Within G₀W₀@r²SCAN, TmOsH5 [Cmcm] (remark: 4f levels left out) is found to have a minimum direct band gap E_g (G0W0 on r2SCAN) of 2.57 eV and a r2SCAN-based G0W0 direct–fundamental gap difference of 0.07 eV.
gallium nitride (GaN) [Fm-3c] (start: r²SCAN) was studied in G₀W₀@r²SCAN, where its minimum direct band gap E_g (G0W0 on r2SCAN) equals 3.84 eV and its r2SCAN-based G0W0 direct–fundamental gap difference equals 0.17 eV. Measurements on GaN (wurtzite, P63mc) find a band gap of 3.4 eV (optical).
BeSiS3 [P-42m] was studied in G₀W₀@r²SCAN, where its minimum direct band gap E_g (G0W0 on r2SCAN) equals 4.85 eV and its r2SCAN-based G0W0 direct–fundamental gap difference equals 0.70 eV.
Within G₀W₀@r²SCAN, HgGa2Si2Se2 [R-3m] (start: r²SCAN) is found to have a minimum direct band gap E_g (G0W0 on r2SCAN) of 1.95 eV and a r2SCAN-based G0W0 direct–fundamental gap difference of 0.00 eV.
Within G₀W₀@r²SCAN, Pa3Rh3Sb4 [I-43d] (start: r²SCAN) is found to have a minimum direct band gap E_g (G0W0 on r2SCAN) of 1.06 eV and a r2SCAN-based G0W0 direct–fundamental gap difference of 0.22 eV.
neodymium oxyfluoride (NdOF) [Pnma] (start: r²SCAN) was studied in G₀W₀@r²SCAN (remark: 4f levels left out), where its minimum direct band gap E_g (G0W0 on r2SCAN) equals 7.39 eV and its r2SCAN-based G0W0 direct–fundamental gap difference equals 0.00 eV.
Within G₀W₀@r²SCAN, thallium hexafluorophosphate (TlPF6) [R-3] (start: r²SCAN) is found to have a minimum direct band gap E_g (G0W0 on r2SCAN) of 10.10 eV and a r2SCAN-based G0W0 direct–fundamental gap difference of 0.05 eV.
InWO4 [Pnma] (start: r²SCAN) was studied in G₀W₀@r²SCAN, where its minimum direct band gap E_g (G0W0 on r2SCAN) equals 5.39 eV and its r2SCAN-based G0W0 direct–fundamental gap difference equals 0.10 eV.
CdGa4ON4 [R3m] (start: r²SCAN) was studied in G₀W₀@r²SCAN, where its minimum direct band gap E_g (G0W0 on r2SCAN) equals 1.80 eV and its r2SCAN-based G0W0 direct–fundamental gap difference equals 0.00 eV.
Within G₀W₀@r²SCAN, Mg2RuH4 [Cmcm] is found to have a minimum direct band gap E_g (G0W0 on r2SCAN) of 3.00 eV and a r2SCAN-based G0W0 direct–fundamental gap difference of 0.97 eV.
rhombohedral PrZnPO was studied in G₀W₀@r²SCAN (remark: 4f levels left out), where its minimum direct band gap E_g (G0W0 on r2SCAN) equals 2.09 eV and its r2SCAN-based G0W0 direct–fundamental gap difference equals 0.00 eV.
chalcopyrite magnesium silicon phosphide (start: r²SCAN) was studied in G₀W₀@r²SCAN, where its minimum direct band gap E_g (G0W0 on r2SCAN) equals 2.34 eV and its r2SCAN-based G0W0 direct–fundamental gap difference equals 0.00 eV. Experimentally, it has a band gap of 2.34 eV (chalcopyrite, UV-vis-NIR transmittance).